Calculated properties

compound, symmetry, system, measured, functional, remark, result
AlIrRuTi, "F-43m, no. 216", -, -, hybrid DFT (HSE06), -, unit-cell edge length a 6.037 Å; ρ 11.11 g/cm3; mean nearest-neighbour distance 2.614 Å
NaIrTe2, P63/mmc, -0.75% biaxial strain in the (0001) plane, -, hybrid DFT (HSE06), -, unit-cell edge length a 3.994 Å; cell length c 14.91 Å; ρ 7.584 g/cm3; mean nearest-neighbour distance 2.829 Å; minimum first-shell distance around Na 3.324 Å; distance from Na to its farthest first-shell neighbor 3.324 Å
M-O4TaY, "C2/c, no. 15", -, "b = 10.931 Å (powder X-ray diffraction, on the paper's own axes); O4TaY (phase not stated): density 7.5 g/cm³ (Nb-activated phosphor)", hybrid DFT (HSE06), -, unit-cell edge length a 6.966 Å; b-axis length 10.96 Å; cell length c 5.048 Å; ρ 7.564 g/cm3; mean nearest-neighbour distance 1.957 Å; angle between the a and c axes of the conventional cell 130.5 deg
Al2As5Ga2In, "Cm, no. 8", -, -, hybrid DFT (HSE06), -, unit-cell edge length a 21.19 Å; b-axis length 4.074 Å; cell length c 5.765 Å; ρ 4.735 g/cm3; mean nearest-neighbour distance 2.474 Å; angle between the a and c axes of the conventional cell 105.8 deg
RhRuSnZn, "F-43m, no. 216", -, -, DFT (r2SCAN), -, unit-cell edge length a 6.195 Å; ρ 10.84 g/cm3; mean nearest-neighbour distance 2.683 Å
Y2ScInO, P4/mmm, -, -, DFT (r2SCAN), -, unit-cell edge length a 4.804 Å; cell length c 4.423 Å; ρ 5.751 g/cm3; mean nearest-neighbour distance 2.498 Å
ReB2-type B2Ru, "P6_3/mmc, no. 194", -, B2Ru (Pmmn): density 7.567 g/cm³ (X-ray), DFT (r2SCAN), -, unit-cell edge length a 2.912 Å; cell length c 7.246 Å; ρ 7.660 g/cm3; mean nearest-neighbour distance 1.962 Å
O3Sn2, "P2_1/c, no. 14", ε_biax = -2.25% in the (001) plane, -, DFT (r2SCAN), -, unit-cell edge length a 7.234 Å; b-axis length 5.281 Å; cell length c 7.784 Å; ρ 6.952 g/cm3; mean nearest-neighbour distance 2.060 Å; minimum first-shell distance around Sn 2.026 Å
BaIr2Ni, "R3m, no. 160", -, -, DFT (r2SCAN), -, unit-cell edge length a 4.332 Å; cell length c 16.66 Å; ρ 10.68 g/cm3; mean nearest-neighbour distance 2.614 Å
GeNiPd, "P4/nmm, no. 129", -0.5% strain applied along the [001] axis, "unstrained GeNiPd (PbFCl type, P4/nmm): a = 3.595, c = 6.272 Å (X-ray diffraction), density 9.74 g/cm³ (X-ray density, X-ray diffraction)", DFT (r2SCAN), -, unit-cell edge length a 3.616 Å; cell length c 6.183 Å; ρ 9.766 g/cm3; mean nearest-neighbour distance 2.387 Å; minimum first-shell distance around Ni 2.354 Å; distance from Ni to its farthest first-shell neighbor 2.557 Å
monoclinic InO4Ta, -, ε_biax = -1% in the (001) plane, "InO4Ta (wolframite, P2/c): a = 4.826, b = 5.775, c = 5.155 Å (powder XRD, on the paper's own axes)", hybrid DFT (HSE06), -, unit-cell edge length a 4.788 Å; b-axis length 5.740 Å; cell length c 5.210 Å; ρ 8.346 g/cm3; mean nearest-neighbour distance 1.956 Å; minimum first-shell distance around In 2.118 Å
Ir3Ru, "I4/mmm, no. 139", -, -, DFT (r2SCAN), -, unit-cell edge length a 3.827 Å; cell length c 7.656 Å; ρ 20.07 g/cm3; mean nearest-neighbour distance 2.706 Å; d_min(Ru–any atom) 2.706 Å
Mo2Nb, "Cmcm, no. 63", pressure: 2 GPa, -, DFT (r2SCAN), -, unit-cell edge length a 3.186 Å; b-axis length 13.58 Å; cell length c 4.500 Å; ρ 9.720 g/cm3; mean nearest-neighbour distance 2.718 Å; minimum first-shell distance around Nb 2.757 Å
C2SiTi, "P-4m2, no. 115", -, -, DFT (r2SCAN), -, unit-cell edge length a 3.190 Å; cell length c 4.619 Å; ρ 3.531 g/cm3; mean nearest-neighbour distance 1.942 Å; minimum first-shell distance around Si 1.913 Å; distance from Si to its farthest first-shell neighbor 1.913 Å
LaPtGa3, Fmm2, -, -, DFT (PBEsol), -, unit-cell edge length a 6.119 Å; b-axis length 6.131 Å; cell length c 10.45 Å; ρ 9.202 g/cm3; mean nearest-neighbour distance 2.618 Å; average bond length from Pt to its 5 closest atoms 2.484 Å
Li2S5Sr2Th, "C2/m, no. 12", -, -, DFT (r2SCAN), -, unit-cell edge length a 13.46 Å; b-axis length 4.074 Å; cell length c 9.953 Å; ρ 4.143 g/cm3; mean nearest-neighbour distance 2.655 Å; angle between the a and c axes of the conventional cell 121.4 deg
hexagonal Gd2O3, "P-3m1, no. 164", -, "Gd2O3 (phase not stated): density 7.407 g/cm³ (powder, 288 K, printed as relative density)", DFT (PBEsol), -, unit-cell edge length a 3.702 Å; cell length c 5.835 Å; ρ 8.691 g/cm3; mean nearest-neighbour distance 2.297 Å; minimum first-shell distance around Gd 2.227 Å; distance from Gd to its farthest first-shell neighbor 2.580 Å
P5Y, "P2_1/m, no. 11", -1.6% strain applied along the [010] axis, -, hybrid DFT (HSE06), -, unit-cell edge length a 4.973 Å; b-axis length 9.235 Å; cell length c 5.358 Å; ρ 3.362 g/cm3; mean nearest-neighbour distance 2.291 Å; minimum first-shell distance around Y 2.929 Å
NiCuAl2, P3m1, -, -, DFT (r2SCAN), -, unit-cell edge length a 2.732 Å; cell length c 8.093 Å; ρ 5.594 g/cm3; mean nearest-neighbour distance 2.466 Å
As3Ga2In2P, "P3m1, no. 156", -, -, DFT (r2SCAN), -, unit-cell edge length a 4.110 Å; cell length c 13.63 Å; ρ 5.203 g/cm3; mean nearest-neighbour distance 2.492 Å
Al2GeS, "I-42d, no. 122", ε_biax = -0.5% in the (110) plane, -, hybrid DFT (HSE06), -, unit-cell edge length a 5.565 Å; cell length c 11.27 Å; ρ 3.019 g/cm3; mean nearest-neighbour distance 2.416 Å; minimum first-shell distance around Ge 2.419 Å; distance from Ge to its farthest first-shell neighbor 2.423 Å
B2 RuSi, -, -, "a = 2.909 Å (CsCl type), density 8.5 g/cm³ (β, B2)", DFT (r2SCAN), -, unit-cell edge length a 2.916 Å; ρ 8.646 g/cm3; mean nearest-neighbour distance 2.526 Å; average bond length from Ru to its 8 closest atoms 2.526 Å
Mn3Si, "Fm-3m, no. 225", -, "a = 5.72 Å (cubic AlFe3-type, powder, 300 K, X-ray diffraction), density 6.72 g/cm³", DFT (PBEsol), doubtful, unit-cell edge length a 5.564 Å; ρ 7.439 g/cm3; mean nearest-neighbour distance 2.409 Å; minimum first-shell distance around Si 2.409 Å; distance from Si to its farthest first-shell neighbor 2.409 Å
Mg2HfO4, Fd-3m, at 8 GPa, -, DFT (r2SCAN), -, unit-cell edge length a 8.455 Å; ρ 6.398 g/cm3; mean nearest-neighbour distance 1.972 Å; minimum first-shell distance around O 1.940 Å; distance from O to its farthest first-shell neighbor 2.053 Å; volume change -4.387 %
AgAlTe2, "Pmn2_1, no. 31", ε_biax = +0.8% in the (100) plane, -, DFT (r2SCAN), -, unit-cell edge length a 4.396 Å; b-axis length 8.991 Å; cell length c 6.339 Å; ρ 5.170 g/cm3; mean nearest-neighbour distance 2.622 Å; minimum first-shell distance around Al 2.522 Å
BeCdGe2As4, I-4, +1% uniaxial strain along [001], -, hybrid DFT (HSE06), -, unit-cell edge length a 5.642 Å; cell length c 11.31 Å; ρ 5.223 g/cm3; mean nearest-neighbour distance 2.375 Å; minimum first-shell distance around Ge 2.438 Å; distance from Ge to its farthest first-shell neighbor 2.469 Å
Cl3H4NSn, "R3, no. 146", pressure: 1.5 GPa, -, HSE06+D3, -, unit-cell edge length a 7.244 Å; cell length c 10.67 Å; ρ 2.498 g/cm3; mean nearest-neighbour distance 1.595 Å; minimum first-shell distance around Cl 2.198 Å; distance from Cl to its farthest first-shell neighbor 2.198 Å
Ba6NaCd2In3, Immm, +1% biaxial strain in the (010) plane, -, DFT (r2SCAN), -, unit-cell edge length a 6.103 Å; b-axis length 8.529 Å; cell length c 18.34 Å; ρ 4.926 g/cm3; mean nearest-neighbour distance 3.679 Å; minimum first-shell distance around Na 3.797 Å
F4Rb2V, "I4/mmm, no. 139", ε_biax = +1% in the (001) plane, -, hybrid DFT (HSE06), -, unit-cell edge length a 4.231 Å; cell length c 13.87 Å; ρ 3.985 g/cm3; mean nearest-neighbour distance 2.303 Å; minimum first-shell distance around V 2.082 Å; distance from V to its farthest first-shell neighbor 2.115 Å
NbRh, P2/m, at 9 GPa, -, DFT (r2SCAN), -, unit-cell edge length a 4.806 Å; b-axis length 2.805 Å; cell length c 6.929 Å; ρ 10.76 g/cm3; mean nearest-neighbour distance 2.711 Å; minimum first-shell distance around Rh 2.703 Å
AgVZr, "P4/nmm, no. 129", pressure: 2.5 GPa, -, DFT (r2SCAN), -, unit-cell edge length a 3.069 Å; cell length c 11.12 Å; ρ 7.927 g/cm3; mean nearest-neighbour distance 2.740 Å; minimum first-shell distance around Zr 2.856 Å; distance from Zr to its farthest first-shell neighbor 3.124 Å
delta3-MoN, -, -, "a = 5.725, c = 5.608 Å (hexagonal, superstructure cell with doubled axes); MoN (hexagonal): density 9.18 g/cm³ (theoretical (full) density)", DFT (PBEsol), -, unit-cell edge length a 5.684 Å; cell length c 5.620 Å; ρ 9.289 g/cm3; mean nearest-neighbour distance 2.131 Å